First-principles data

## Hf$_3$Si$_2$ (space group P4/mbm)
r2SCAN+SOC results
average DOS within approximately ±0.4 eV of the Fermi level: 0.618 states/eV per atom

## Fr2Zn2Te3 (space group C2/m)
HSE12s results
calculated energy band gap: 1.38 eV

## SnSiGe$_2$ (space group Imm2)
HSE06 results
calculated energy band gap: 0.27 eV

## MgGe2I6 (space group C2/m), sheet, 2 layers
r2SCAN+rVV10 results
cleavage energy: 0.21 J m⁻²

## SrIrRh$_2$Ga$_4$ (space group R$\bar{3}$m)
PET-MAD-S 1.6 (machine-learned potential) results
lowest ω$_{opt}$(Γ) (< 0 if imaginary): 81.40 cm-1

## TiAuAl$_2$ (space group P4/mmm)
MS1 results
remark: doubtful: it includes the strain energy of another functional's geometry
formation enthalpy: -0.63 eV/atom

## Ba2Sn3S8 (space group C2/m), neutral S vacancy (site 1 of 3), 26-atom cell, from the pure elements
PET-MAD-S 1.6 (machine-learned potential) results
defect formation enthalpy ΔH$_f$: 1.99 eV

## VCl$_3$ (space group P$\bar{3}$1m), Vac$_\text{V}$[0], 24-atom cell
MS1 results
calculated energy separation between the highest filled and lowest empty states: 0.000 eV

## SrSnF$_6$ (space group Fm$\bar{3}$m), Pb$_\text{Sn}$, 1 in 4
r2SCAN+rVV10 results
calculated largest energy gap near the Fermi level: 4.787 eV
calculated energy separation between the highest filled and lowest empty states: 4.787 eV

## Sc$_6$Au$_5$Ag (010) (space group Cmmm), 21.5 Å film
r2SCAN results
average DOS within approximately ±0.2 eV of the Fermi level: 0.730 states/eV per atom

## PbTe2 (space group Pa-3)
r2SCAN+rVV10 results
average volume per atom: 37.8 Å3/atom

## cubic MgO$_2$, Co$_\text{Mg}$, 1 in 16
PBEsol results
remark: doubtful: two programs disagree under PBEsol
calculated largest energy gap near the Fermi level: 1.402 eV
calculated energy separation between the highest filled and lowest empty states: 0.751 eV
experiment: MgO2 (Pa-3): optical gap 4.41 eV (nanostructure, UV-Vis absorption)

## ScZrRh$_6$ (space group P4/mmm)
PBEsol results
average DOS within approximately ±0.4 eV of the Fermi level: 0.954 states/eV per atom

## BaSrGa$_2$Al$_2$ (space group P4mm)
HSE06 results
average DOS within approximately ±0.4 eV of the Fermi level: 0.228 states/eV per atom

## Sc$_3$BiSe$_4$TeS (space group Cm)
LAK results
remark: doubtful: it includes the strain energy of another functional's geometry
alloy formation enthalpy from the C2/m parent compounds Bi$_4$Se$_4$TeS and Sc$_4$Se$_4$TeS: 6.028 meV/atom

## Na$_2$AuSb (space group Cmcm)
r2SCAN results
unit-cell parameter a: 9.245 Å
unit-cell edge length b: 7.541 Å
c-axis length: 5.873 Å
experiment: a = 9.279 Å (on the paper's own axes)

## LaYIn$_6$ (space group P4/mmm), Al$_\text{In}$ (next to 8 In, 2 La and 2 Y), 1 in 24
r2SCAN results
average DOS within approximately ±0.4 eV of the Fermi level: 0.431 states/eV per atom

## CaYS2 (space group P4/mmm), (110) surface, 8.3 Å film
LDA results
remark: doubtful
work function φ: 2.54 eV

## Sr$_5$N$_2$Se$_2$ (space group C2/m)
HSE06 results
formation enthalpy: -1.22 eV/atom

## LaPt (110) (space group Fm$\bar{3}$m), 8.4 Å film
HSE06 results
work function φ: 3.23 eV

## Ta2Se (space group P4/nmm)
rev-vdW-DF2 results
average DOS within approximately ±0.4 eV of the Fermi level: 0.599 states/eV per atom

## BaCaPt (100) (space group P4/nmm), 7.1 Å film
HSE03 results
average DOS within approximately ±0.2 eV of the Fermi level: 0.252 states/eV per atom

## V$_4$Au$_2$CN (space group P$\bar{3}$m1)
PET-OMat-S (machine-learned potential) results
lowest ω$_{opt}$(Γ) (< 0 if imaginary): 56.72 cm-1

## Ta$_2$MoGe$_2$Si$_4$ (001) (space group C2), 13.2 Å film
MACE-MPA-0 (machine-learned potential) results
surface energy: 1.53 J m⁻²

## Ba4Ca8AlPb3 (space group Cm)
r2SCAN results
mean Al–neighbor distance (9 nearest neighbors): 3.476 Å
mean Pb–neighbor distance (9 nearest neighbors): 3.509 Å

## Nb$_5$WMn$_4$ (110) (space group P4/mmm), 4.3 Å film
HSE06 results
average DOS within approximately ±0.2 eV of the Fermi level: 0.826 states/eV per atom

## Sc$_5$Pt$_4$Ga (space group P4/mmm)
HSE06 results
average DOS within approximately ±0.2 eV of the Fermi level: 0.419 states/eV per atom

## ZnVO$_3$ (space group Cmcm)
PBEsol results
calculated energy band gap: 0.67 eV

## CaLaPd5P2 (space group P4/mmm)
HSE06 results
average DOS within approximately ±0.4 eV of the Fermi level: 0.165 states/eV per atom

## In$_2$Al (001) (space group C2/c), 8.9 Å film
r2SCAN results
⟨d$_{NN}$⟩: 2.877 Å
film thickness t from the outermost nuclear positions: 7.286 Å
minimum interatomic distance: 2.714 Å

## Ta$_3$WMo$_8$ (001) (space group Immm), 9.5 Å film
BLYP results
average DOS within approximately ±0.2 eV of the Fermi level: 0.899 states/eV per atom

## CaIn$_2$ (11$\bar{2}$0) (space group P6$_3$/mmc), 7.3 Å film
PBEsol results
remark: doubtful: the cells may differ in a second way, such as a distortion that only some of them made, so their differences needn't come from the stated change
work function φ: 3.80 eV